crystal	symmetry	case	method	remark	result	lab value
Pt2AgAu	P2/m	-1% biaxial strain in the (001) plane	r2SCAN	-	longest distance from Ag to its first shell of neighbours 2.889 Å; strain normal to the (001) plane 0.979 %	-
post-perovskite GeMgO3	Cmcm	-1% biaxial strain in the (100) plane	PBEsol	-	static dielectric constant 17.9	unstrained GeMgO3 (Pbca): static permittivity = 6.8 (polycrystal, microwave dielectric measurement)
FeRh2Sb	I4/mmm	-	HISS	-	density of states within about 0.2 eV of the Fermi level 0.221 states/eV per atom; spin polarisation near the Fermi level 4.89 %; largest spin moment on one atom 3.434 μB	-
W2CGe	R3m	-	r2SCAN	-	formation energy 0.23 eV per atom	-
6H-SZn	P6_3mc	-	PBEsol	without LO-TO splitting	highest zone-center phonon 338 cm⁻¹	SZn (F-43m): highest zone-centre phonon = 278 cm⁻¹ (at 16 K, by Raman scattering)
MgCdZn2S4	I-42m	-	DD-RSH-CAM	-	theoretical band gap 3.90 eV	-
CuV	P4/nmm	at 16 GPa	HSE06	-	volume 11.7 Å³ per atom	-
Mg3Nb2O8	R-3m	on the lattice of Mg3V2O8	BLYP	-	theoretical band gap 4.36 eV	-
CNi2	Pnnm	-	r²SCAN+rVV10	-	volume 9.3 Å³ per atom	-
KNaSnPbBr6	R3	-	B3PW91	-	theoretical band gap 3.40 eV	-
BrCs2INa2S	I4mm	-	HSE06	-	theoretical smallest direct gap 3.235 eV	-
AlGaIn2Te4	P1	-	r2SCAN	-	bulk modulus 16 GPa	-
GeN8Y6Zn	P-42m	-	PBEsol	-	elastic Debye temperature 316.6 K	-
Be2Ge2PAs3	C2	-	LDA	-	theoretical band gap 0.65 eV	-
BaMnSO	P21/m	-	r2SCAN	-	formation energy -2.20 eV per atom	-
BaBiFMg	P4/nmm	-	PBE0	-	theoretical smallest direct gap 2.231 eV	band gap = 0.9 eV (LaOAgS-type (1111) tetragonal, powder, diffuse reflectance)